First-principles data

Compound; Symmetry; Case; measured; Theory; Remark; Electron work function [eV]
ordered Sb2S0.5Te2.5; -; neutral antimony-site vacancy (site 3 of 4) in a sheet, 20-atom cell; -; TASK; doubtful; 5.26
ordered Ni2Ge0.5Si0.5; Pmn21, orthorhombic; (100) face, 3.7 Å film; -; DFT (PBEsol); -; 4.84
Sb2SeTe2; -; neutral antimony-site vacancy (next to 2 Se and 4 Te) in a sheet, 20-atom cell; -; HSE06 hybrid DFT; doubtful; 5.14
hafnium ruthenium silicide Hf2RuSi2; C2/m, monoclinic; (010) face, 4.0 Å film; -; optB88-vdW; -; 4.63
Fe-Co-Pd compound Fe5Co3Pd2; P4/mmm, tetragonal; (101) face, 8.1 Å film; -; HSE06 hybrid DFT; -; 4.09
silver copper oxide AgCuO2; P21/c, monoclinic; (001) face, 7.2 Å film; -; r2SCAN meta-GGA; -; 5.51
ScNiP; Pnma; (001) surface, 3.5 Å film; -; WC; -; 2.27
La3Zn2Ga; Cmmm; (100) surface, 5.2 Å film; -; r2SCAN meta-GGA; -; 2.70
titanium ditelluride; R-3m, rhombohedral; 2D sheet, 2 layers; TiTe2 (1T-CdI2 type, P-3m1): work function = 5.5 eV ((001) face, very-low-energy electron diffraction); HSE06+D3(BJ); doubtful; 4.78
La-Ti-Rh compound LaTi2Rh2; I4/mmm, tetragonal; (100) face, 4.3 Å film; -; DFT (PBEsol); -; 3.67
Ta-Nb-W compound Ta2NbW5; I4/mmm, tetragonal; (100) face, 9.0 Å film; -; r2SCAN meta-GGA; -; 4.76
V3Mo2; R-3m; (11-20) surface, 4.2 Å film; -; DFT-LDA; -; 4.36
Sr6Rh2Ag; P-31m; (11-20) surface, 3.7 Å film; -; DFT (PBEsol); -; 2.50
Mg-Ir-Zn compound Mg2Ir3Zn6; C2/m, monoclinic; (001) face, 9.5 Å film; -; optB86b-vdW; -; 4.11
CoNi4; C2/m; (100) surface, 3.5 Å film; -; DFT (PBEsol); -; 4.99
Ta-Nb-Ru compound TaNb6Ru7; C2/m, monoclinic; (100) face, 9.2 Å film; -; HSE06 hybrid DFT; -; 4.11
lanthanum ruthenium iron silicide LaRuFeSi2; I-4m2, tetragonal; (100) face, 4.1 Å film; -; PBEsol+SOC; -; 4.06
Y-Sc-In-Al compound YScInAl; F-43m, cubic; (110) face, 7.5 Å film; -; HSE06 hybrid DFT; -; 3.84
Sr-Ag-In compound SrAg5In; -; (100) slab, about 7 Å thick, with Li for the outermost Ag; -; HSE06 hybrid DFT; -; 2.83
tin mercury selenide Sn5HgSe6; C2/m, monoclinic; (010) face, 18.8 Å film; -; DFT (PBEsol); -; 4.42
tantalum disulfide; -; 2D sheet; -; DFT-LDA; -; 5.38
Mg-Pd-Zn compound Mg2Pd3Zn4; C2/m, monoclinic; (001) face, 15.0 Å film; -; EV93; -; 3.89
V-Ru compound VRu3; -; (111) slab, about 9 Å thick; -; MS-B86bl; -; 4.63
tantalum gallium carbide Ta4Ga2C; -; (100) slab, about 7 Å thick (on the ordered crystal's own axes), with Zr for the outermost Ta; -; rMS-RPBEl; -; 3.69